Calculated properties

According to MACE-MPA-0+D3(BJ) (machine-learned potential), La3Sc2N5 (space group C2/m) (biaxially strained by +0.5% in the (001) plane) has a volume of 15 Å³ per atom.

At the DFT-PBE level, Ba2FeNbO6 (space group Pmm2) shows a volume of 14 Å³ per atom.

In the lab, unstrained SnSe2 (P-3m1) shows a volume of 25.74 Å³/atom (diffraction). According to SevenNet-0+D3(BJ) (machine-learned potential), CdI2-type SnSe2 (uniaxially strained by -1.5% along [1-100]) has a volume of 25 Å³ per atom.

At the vdW-DF-cx level, SnGeSSe (space group R3m) (remark: doubtful: it relaxed to a cell whose proportions differ from the given one's by over 8%) shows a volume of 23 Å³ per atom.

According to MACE-MPA-0 (machine-learned potential), Li2TaNbO6 (space group P4/m) (P = 5 GPa) has a volume of 11 Å³ per atom.

Experimentally, SiO2 (P42/mnm) at ambient pressure has a volume of 7.77 Å³/atom (diffraction). According to DFT-PBEsol, stishovite (SiO2) (space group P4_2/mnm) (P = 8 GPa) has a volume of 8 Å³ per atom.

According to DFT (LDA), Ti2SiGeO8 (space group Imm2) (biaxially strained by -3% in the (001) plane) has a volume of 9 Å³ per atom.

In experiments on unstrained LiCl (Fm-3m), the volume is 17.00 Å³/atom (diffraction). According to MACE-MPA-0 (machine-learned potential), rock-salt LiCl (biaxially strained by +4.5% in the (110) plane) has a volume of 19 Å³ per atom.

At the MACE-MPA-0 (machine-learned potential) level, MgZnO2 (space group R-3m) (-1.5% biaxial strain in the (0001) plane) shows a volume of 10 Å³ per atom.

According to rigid-ion Morse (force field), SiGe3O8 (space group Immm) (biaxially strained by -1.5% in the (001) plane) has a volume of 9 Å³ per atom.

According to DFT-PBE, TiGeSi (space group F222) (uniaxially strained by -3% along [001]) has a volume of 15 Å³ per atom.

According to DFT-PBE, Ga8P3As2Sb3 (space group Pm) has a volume of 25 Å³ per atom.

In experiments on Pt (Fm-3m), the volume is 15.09 Å³/atom (diffraction). According to optB86b-vdW, Pt (space group Fm-3m) has a volume of 15 Å³ per atom.

At the DFT-PBE level, CsCl-type AlPd (uniaxially strained by -1.6% along [110]) shows a volume of 15 Å³ per atom.

In experiments on unstrained AlCu (C2/m), the volume is 14.03 Å³/atom (diffraction). At the EAM (force field) level, η2-AlCu (biaxially strained by +1.6% in the (100) plane) shows a volume of 14 Å³ per atom.

According to MACE-MPA-0 (machine-learned potential), GeSi7 (space group R3m) (biaxially strained by -1.5% in the (0001) plane) has a volume of 20 Å³ per atom.

At the DFT-PBEsol level, Y3CCl5 (space group P-62m) shows a volume of 22 Å³ per atom.

According to DFT (LDA), Ge8SSe7 (space group Pm) (biaxially strained by -1.2% in the (001) plane) has a volume of 21 Å³ per atom.

At the PBE+D3(BJ) level, WReSnSe6 (space group Cm) (+1% biaxial strain in the (001) plane) shows a volume of 22 Å³ per atom.

At the SevenNet-0 (machine-learned potential) level, Au2CoSn (space group Fm-3m) (remark: not the ground state) shows a volume of 18 Å³ per atom.

At the DFT-PBEsol level, GeHf3O8 (space group R3m) (remark: doubtful) shows a volume of 27 Å³ per atom.

At the DFT-r2SCAN level, Ta3Si (space group P4_2/n) shows a volume of 17 Å³ per atom.

According to PET-OMAD-S+D3(BJ) (machine-learned potential), ScGaN2 (space group P3m1) has a volume of 13 Å³ per atom.

At the GFN1-xTB (tight binding) level, SnGe6Pb (space group Pm) shows a volume of 27 Å³ per atom.

According to PBE+D3(BJ), In2Ga2Se3Te (space group P3m1) (+1.5% biaxial strain in the (0001) plane) has a volume of 29 Å³ per atom.

At the DFT (LDA) level, TiNbO4 (space group I4_1/a) shows a volume of 10 Å³ per atom.

At the MACE-MPA-0 (machine-learned potential) level, C15 CaPt2 (space group Fd-3m) (at 1.5 GPa) shows a volume of 19 Å³ per atom.

Measurements on Bi2Te3 (R-3m) find a volume of 33.87 Å³/atom (diffraction). According to GFN1-xTB (tight binding), Bi2Te3 (space group R-3m) has a volume of 30 Å³ per atom.

When WO2 (P21/c) is measured, the volume is 11.09 Å³/atom (diffraction). At the DFT-r2SCAN level, rutile-type WO2 shows a volume of 11 Å³ per atom.

According to MACE-MPA-0 (machine-learned potential), Ga2Al2PN3 (space group Pmm2) has a volume of 13 Å³ per atom.

At the DFT-PBEsol level, Ba2AuSbTe4 (space group Pmmm) shows a volume of 35 Å³ per atom.

At the PBE+D3 level, Ga4PAs2Sb (space group Pm) shows a volume of 24 Å³ per atom.